Task: estimate the r2SCAN meta-GGA result for Cu$_{3}$POSe$_{3}$ in Cm, No. 8.
Answer: mean atomic volume 19 Å³/atom

Q: What does rev-vdW-DF2 give for HfS3 in P21/m (+3% uniaxial strain along [100])?
A: The mean atomic volume is 21 Å³/atom.

Q: What does HSE06+D3(BJ) give for C$_{22}$H$_{18}$O$_{2}$ in P$\bar{1}$, No. 2 (at p = 0.5 GPa) (remark: doubtful: the cell isn't fully relaxed)?
A: The mean atomic volume is 9 Å³/atom.
Experimentally, C22H18O2 (P-1) at ambient pressure has a volume of 9.35 Å³/atom (100 K, diffraction).

Q: What does SevenNet-l3i5 (machine-learned potential) give for MgAgZn2Se4 in C2?
A: The mean atomic volume is 25 Å³/atom.

Q: What does PET-OMat-S (machine-learned potential) give for KHg$_{4}$Bi$_{3}$ in P4/mmm, No. 123 (under biaxial strain of -1.5% in the (001) plane)?
A: The mean atomic volume is 34 Å³/atom.

Q: What does DFT (PBEsol) give for Mn$_{2}$FeCo$_{4}$Ni$_{5}$ in Pmm2, No. 25?
A: The mean atomic volume is 11 Å³/atom.

Q: What does PBE0 give for ordered AlP$_{0.5}$As$_{0.5}$ in R$\bar{3}$m, No. 166?
A: The mean atomic volume is 22 Å³/atom.

Q: What does EAM (force field) give for Pd$_{3}$Au$_{8}$ in C2/m, No. 12?
A: The mean atomic volume is 16 Å³/atom.